We ran r2SCAN on TiFe₁₀Ni₇O₂₄ (space group C2/m, no. 12) and found that its calculated direct band gap is 0.42 eV. When AgNiPS4 (space group P-1) is calculated with r2SCAN+rVV10, the calculated direct band gap is 0.97 eV. When LiY₂Cr₃O₁₂C₂ (space group P1̄, no. 2) is calculated with HSE06, the calculated direct band gap is 4.81 eV. When ZrScAg₃Te₅ (space group C2/m, no. 12) is calculated with r2SCAN, the calculated direct band gap is 0.72 eV. When Bi₂O₃ (space group R3̄m, no. 166) is calculated with HSE06, the calculated direct band gap is 2.39 eV. In experiments on Bi2O3 (β, tetragonal, P-421c), the band gap is 2.58 eV. When Co₂Bi₂O₅ (space group Iba2, no. 45) is calculated with r2SCAN+U+rVV10, the calculated direct band gap is 1.96 eV. When Sr2TeO5 (space group P21/c) is calculated with r2SCAN, the calculated direct band gap is 3.35 eV. When Sn₃In₄O₁₂ (space group R3, no. 146) is calculated with HSE06, the calculated direct band gap is 2.64 eV. As measured, Sn3In4O12 (R-3) has an optical gap of 3.5 eV (rough estimate from transmission spectrum, degenerate n-type sputtered film, optical transmission). We ran HSE06 on Ga₂SiTe (space group I4̄2d, no. 122) and found that its calculated direct band gap is 1.55 eV. When CdNa₂OF₂ (space group P4/nmm, no. 129) is calculated with HSE06, the calculated direct band gap is 3.74 eV and the calculated Eg (with SOC) is 1.93 eV. When Ca2AlVO6 (space group I41/a) is calculated with HSE06, the calculated direct band gap is 3.58 eV. When Ni₂SiO₅ (space group C2/m, no. 12) is calculated with r2SCAN+U, the calculated direct band gap is 0.43 eV. When ScFeSb₂O₆ (space group R3, no. 146) is calculated with r2SCAN+U+rVV10, the calculated direct band gap is 2.29 eV. We ran HSE06 on Al2BiAs (space group I-42d) and found that its calculated direct band gap is 1.40 eV and its calculated Eg (with SOC) is 1.07 eV. When MgCN₂ (space group Pnnm, no. 58) is calculated with HSE06, the calculated direct band gap is 6.47 eV. We ran HSE06 on Cu(C10H10N4)(NO3)2 (space group P-1) and found that its calculated direct band gap is 3.69 eV. When SiB24C (space group P-4n2) is calculated with HSE06, the calculated direct band gap is 2.19 eV. We ran r2SCAN on CaBi2SiO6 (space group P21/m) and found that its calculated direct band gap is 3.58 eV. We ran HSE06 on MgTe (space group Cmc21) and found that its calculated direct band gap is 2.52 eV and its calculated Eg (with SOC) is 1.80 eV. Experimentally, MgTe (F-43m) has a band gap of 3.6 eV. Experimentally, MgTe (zincblende, F-43m) has a band gap of 3.4 eV (direct, low temperature). We ran r2SCAN+U on LiMoO3 (space group Cc) and found that its calculated direct band gap is 0.79 eV. We ran r2SCAN on NbBiO₄ (space group Cc, no. 9) and found that its calculated direct band gap is 3.79 eV. Experiment gives NbBiO4 (P-1) a band gap of 3.36 eV (powder, diffuse reflectance). We ran HSE06 on alpha-TeO₂ and found that its calculated direct band gap is 4.26 eV. Experimentally, it has a smallest direct gap of 3.79 eV (alpha-TeO2 (paratellurite), powder, diffuse reflectance spectroscopy). When Rb₃AsTeSeS₂ (space group P2₁/c, no. 14) is calculated with HSE06, the calculated direct band gap is 2.57 eV, the mass density is 3.26 g cm⁻³ and the decomposition energy (negative if stable) is 26 meV per atom. When ScYO₃ (space group R3c, no. 161) is calculated with r2SCANh, the calculated direct band gap is 6.06 eV, the mass density is 4.73 g cm⁻³ and the decomposition energy (negative if stable) is 36 meV per atom. Experimentally, ScYO3 (perovskite, Pnma) has a density of 4.931 g/cm³ (from unit-cell volume). When NbO₂F (space group I4̄, no. 82) is calculated with r2SCAN, the calculated direct band gap is 2.98 eV. Measurements on NbO2F (alloy, Pm-3m) find a band gap of 3.29 eV (UV-vis diffuse reflectance). When VMg₃O₄ (space group R3̄m, no. 166) is calculated with HSE06, the calculated direct band gap is 3.45 eV. We ran r2SCAN on ReK₂Cl₂F₄ (space group P1̄, no. 2) and found that its calculated direct band gap is 2.13 eV. When MoP₂S₂ (space group P6₃/mmc, no. 194) is calculated with HSE06, the calculated direct band gap is 2.01 eV. When Ag₃NaO₂F₂ (space group Pbam, no. 55) (no spin) is calculated with r2SCAN, the calculated direct band gap is 0.41 eV. When GeS₂ (space group P3₁21, no. 152) is calculated with HSE06, the calculated direct band gap is 3.06 eV. We ran HSE06 on Al₂Te₅ (space group C2/m, no. 12) and found that its calculated direct band gap is 1.85 eV. When ordered Cr₂Se₁.₅S₁.₅ (space group Cmc2₁, no. 36) is calculated with HSE06, the calculated direct band gap is 0.89 eV.